DFT results

| Compound | Symmetry | Method | Result | experimental value |
|---|---|---|---|---|
| TbBi2O4I | P4/mmm | DFT-r2SCAN | V/N 18.6 A^3/atom | volume = 18.33 Å³/atom (diffraction) |
| Ba2AlTaS6 | R-3m | DFT-HSE06 | calculated direct band gap 1.22 eV; calculated band gap in the presence of spin-orbit coupling 1.21 eV; calculated lowest direct energy gap with spin–orbit effects 1.21 eV | - |